Computed values

Crystal & Symmetry & Functional & Bulk modulus [GPa] & expt. \\
\hline
CsRh16Al12As4 & P4/mmm & DFT-r2SCAN & 53 & - \\
Sn5As6 & P-3m1 & DFT-r2SCAN & 30 & - \\
CsY21Ni14Si14Cl14 & P-3 & r2SCAN+rVV10 & 24 & - \\
TlCO3 & R-3 & r2SCAN+rVV10 & 56 & - \\
NiPd2Si3 & Pnma & DFT-r2SCAN & 170 & - \\
Y4PoTe5 & Pmc21 & r2SCAN+rVV10 & 57 & - \\
cristobalite-like GeSe2 & I-42d & r2SCAN+rVV10 & 23 & - \\
Ti2Co2AlSi & P21/m & DFT-r2SCAN & 140 & - \\
MgHg2CdSe4 & I-42m & r2SCAN+rVV10 & 52 & - \\
CdZnSi2P4 & Pc & DFT-r2SCAN & 87 & - \\
RbCuSe & Pnma & r2SCAN+rVV10 & 28 & - \\
BN & P3m1 & r2SCAN+rVV10 & 395 & BN (zincblende, F-43m): bulk modulus 387 GPa (X-ray diffraction under pressure) \\
MgGeP2 & I-42d & DFT-r2SCAN & 71 & - \\
Ba4Zn4Ge19 & I-43m & DFT-r2SCAN & 62 & - \\
Ba2Nb2O5N & I4/mmm & DFT-r2SCAN & 189 & - \\
AlGeTe & P-3m1 & r2SCAN+D4 & 29 & - \\
Ni2Pt & I4/mmm & DFT-r2SCAN & 228 & - \\
Ti2Al3 & C2/m & DFT-PBEsol & 116 & - \\
Pt8Te & P-3m1 & r2SCAN+rVV10 & 84 & - \\
Co7AuAs16O48 & C2/m & r2SCAN+U & 164 & - \\
Au3GaAl8 & R3m & DFT-r2SCAN & 100 & - \\
Ti4Au2SiC2 & R3m & DFT-r2SCAN & 164 & - \\
CuInPb2 & I4/mcm & DFT-r2SCAN & 53 & - \\
TmNi2P2 & I4/mmm & DFT-r2SCAN & 165 & - \\